PBE+D3(BJ) predicts that monoclinic BiS₂Sb₃Te₄ (space group Cm, #8) (uniaxial [100] strain of -0.8%) has a volume of 29.0 Å³ per atom.
PBEsol gives tetragonal BaCuO₄Pb (space group I4mm, #107) a density of 8.155 g/cm³, a mean distance to the nearest neighbour of 2.110 Å, a lattice constant a of 3.913 Å, a lattice constant c of 12.55 Å and a mean distance from the Ba site to its 9 nearest neighbours of 2.750 Å.
PBEsol predicts that orthorhombic MgGeN2 (space group Pna21) (+2% uniaxial strain along [010]) has a longest distance from Ge to its first shell of neighbours of 1.878 Å and a mean transverse strain of -0.666 %.
PBEsol predicts that monoclinic hafnium oxide (space group P2₁/c, #14) has a calculated smallest direct gap of 4.112 eV. Experiment gives it a smallest direct gap of 5.61 eV (monoclinic, powder, 300 K, diffuse reflectance).
mBJ gives tetragonal Lu₂CH₂ (space group I-4m2, #119) an electron effective mass of 1.62 electron masses.
HSE06@PBE gives monoclinic ordered PbS₀.₂₅Se₀.₂₅Te₀.₅ (space group Pm, #6) a calculated smallest direct gap of 0.840 eV.
PET-OMAD-S (machine-learned potential) gives 2H-Si₀.₅Ge₀.₅ (uniaxial [11-20] strain of -2.4%) (remark: without LO-TO splitting) a highest zone-center phonon of 406 cm⁻¹. Experimentally, Si0.5Ge0.5 (diamond-type random alloy, Fd-3m) has a highest zone-centre phonon of 490 cm⁻¹ (film, 300 K, Raman scattering).
PBEsol predicts that NiAs-type iron telluride (uniaxial [0001] strain of +1%) has a mean transverse strain of -0.321 %.
SevenNet-l3i5 (machine-learned potential) gives BaSr2Ti3O9 (space group P-3m1) a lowest optical phonon at the zone centre (negative if imaginary) of -163.7 cm⁻¹.
PBEsol predicts that NaCl-type strontium telluride has a calculated smallest direct gap of 2.347 eV. In experiments on SrTe (Fm-3m), the smallest direct gap is 3.6 eV (optical spectroscopy).
LDA predicts that orthorhombic CuMgP (space group Pnma, #62) has a volume of 14.2 Å³ per atom.
LDA gives monoclinic In₆S₃Se₂Te (space group Cm, #8) (uniaxial [100] strain of -2.4%) a calculated band gap of 0.33 eV.
PBE gives trigonal Hg₃SeTe₂ (space group P3m1, #156) a density of 7.460 g/cm³, a mean distance to the nearest neighbour of 2.793 Å, a lattice constant a of 4.616 Å, a lattice constant c of 11.29 Å and a mean distance from the Hg site to its 4 nearest neighbours of 2.827 Å.
PBEsol predicts that YInAlN3 (space group Amm2) has a density of 6.131 g/cm³, a mean distance to the nearest neighbour of 2.141 Å, a lattice constant a of 4.530 Å, a lattice constant b of 4.575 Å, a lattice constant c of 14.26 Å and a mean distance from the In site to its first shell of neighbours of 2.315 Å.
LDA predicts that trigonal BiC₂Ta (space group P3m1, #156) (remark: doubtful: it includes the strain energy of another functional's geometry) has a formation energy of 0.81 eV per atom.
PBEsol gives layered lithium nickel oxide (+3.6% (0001) biaxial strain, out-of-plane dimension fixed) a mean distance to the nearest neighbour of 2.025 Å, a shortest distance from Ni to its first shell of neighbours of 1.977 Å and a longest distance from Ni to its first shell of neighbours of 1.977 Å.